DFT results

Q: What does PBEsol give for ordered Hf0.5Ti0.5Ge (space group Pmma) (+2% isotropic strain within the (001) plane)?
A: The atomic volume is 17.1 Å³ per atom.

Task: estimate the PBE+D3(BJ) result for ordered W0.5Mo0.5S1.75Se0.25 (space group Cm).
Answer: atomic volume 17.7 Å³ per atom

Task: estimate the LDA result for GaI3O9 (space group P63) (remark: doubtful: it relaxed to a cell whose proportions differ from the given one's by over 8%).
Answer: atomic volume 13.4 Å³ per atom
In the lab, it shows a volume of 14.56 Å³/atom (290 K, diffraction).

Task: estimate the PET-MAD-S 1.6+D3(BJ) (machine-learned potential) result for 4H-ZnS (space group P6_3mc) (-3% isotropic strain within the (0001) plane).
Answer: atomic volume 18.5 Å³ per atom
Experimentally, unstrained ZnS (4-layer polytype, P63mc) has a volume of 19.81 Å³/atom (diffraction).